WV3SeTe7 (Pm), biaxial ε∥ = -0.5%, (001) plane
functional: rev-vdW-DF2
theoretical band gap: 0.00 eV

MgNi3O4 (R-3m), under biaxial strain of +2.4% in the (11-20) plane, other dimensions fixed
functional: rigid-ion Morse (force field)
energy relative to the unstrained cell: 13.87 meV/atom
mean in-plane stress, positive in tension: 9.390 GPa

ZnSnBr6, 2D form, in-plane εxx = εyy = +2%
functional: PBEsol
mean distance to the nearest neighbour: 2.617 Å
height between the outermost atoms: 3.001 Å
shortest distance from Sn to its first shell of neighbours: 2.633 Å
longest distance from Sn to its first shell of neighbours: 2.633 Å

TiMoN2 (P3m1)
functional: SevenNet-l3i5 (machine-learned potential)
bulk modulus: 235 GPa

Co2InSb (Fm-3m), under 4 GPa
functional: PBEsol
volume: 14.6 Å³/atom

Au4InSb (F-43m), at 2 GPa
functional: RPBE
volume: 21.4 Å³/atom

LaNbSe4 (P-4m2), under 4.5 GPa
functional: PBEsol
change in volume: -5.339 %

Sc3TiO6 (P-62m)
functional: WC
theoretical band gap: 0.00 eV

GeS (F-43m)
functional: PET-MAD-S 1.6 (machine-learned potential)
volume: 28.0 Å³/atom
experiment: GeS (Pnma): volume = 20.48 Å³/atom (diffraction)

CdI2-type iron dichloride, biaxial ε∥ = -2%, (0001) plane
functional: rev-vdW-DF2
density of states within about 0.2 eV of the Fermi level: 0.737 states/eV per atom
mean Fermi velocity: 1.630 10⁵ m/s
spin polarisation near the Fermi level: -100 %
largest spin moment on one atom: 3.486 μB
energy relative to the unstrained cell: 5.103 meV/atom
mean in-plane stress, positive in tension: -1.929 GPa
experiment: unstrained FeCl2 (hexagonal, R-3m): ordered moment = 4.4 μB (for Fe, neutron diffraction)

SiGe (Amm2), +1.2% biaxial strain in the (100) plane
functional: GFN1-xTB (tight binding)
lowest optical phonon at the zone centre (negative if imaginary): 62.47 cm⁻¹

manganese monosulfide (MnS) (Cmc21), under uniaxial strain of +1.5% in the [100] direction
functional: PET-OMat-S+D3(BJ) (machine-learned potential)
remark: doubtful
energy relative to the unstrained cell: 0.685 meV/atom
uniaxial stress, positive in tension: 0.627 GPa

TiCr3O6 (R3), under uniaxial strain of +1% in the [1-100] direction
functional: MACE-MPA-0 (machine-learned potential)
energy relative to the unstrained cell: 0.551 meV/atom
uniaxial stress, positive in tension: 1.673 GPa

lanthanum lutetium oxide (LaLuO3) (P3m1), under uniaxial strain of +0.75% in the [11-20] direction
functional: PBEsol
theoretical smallest direct gap: 4.447 eV
experiment: unstrained LaLuO3 (perovskite, Pnma): optical gap = 5.6 eV

WNbO4 (Cmmm), under uniaxial strain of -1.5% in the [010] direction
functional: PBEsol
volume: 11.2 Å³/atom

Ba3LaTaAl3O12 (Amm2)
functional: MACE-MPA-0 (machine-learned potential)
lowest optical phonon at the zone centre (negative if imaginary): 73.63 cm⁻¹

Mo4SSe5Te2 (P3m1), biaxial ε∥ = -0.8%, (0001) plane
functional: PBE+D3(BJ)
strain normal to the (0001) plane: 0.327 %

WMoSe4, 2D form
functional: PBEsol
theoretical smallest direct gap: 1.554 eV

Cr2AlNbSe6 (R3), biaxial ε∥ = +0.75%, (0001) plane
functional: HSE06
largest spin moment on one atom: 3.041 μB

GeSn2N4 (P21/m), +3.6% shear deformation between [100] and [010]
functional: LDA
theoretical band gap: 0.62 eV

PbGeAs2 (R3m)
functional: rev-vdW-DF2
remark: without LO-TO splitting
top optical phonon: 277 cm-1

CaCd2Sb2 (P-3m1)
functional: r2SCAN
theoretical band gap: 0.50 eV

Ag6GeCrS8 (Pm)
functional: LDA+U
theoretical smallest direct gap: 0.624 eV

Ta3Nb3CN5 (Cm)
functional: PET-OMAD-S (machine-learned potential)
energy of formation: -1.22 eV/atom